First-principles data

At the BLYP level, diamond cubic silicon shows a calculated E_gap of 0.90 eV. As measured, it has a band gap of 1.12 eV (diamond cubic, 300 K, absorptance spectroscopy with Tauc analysis).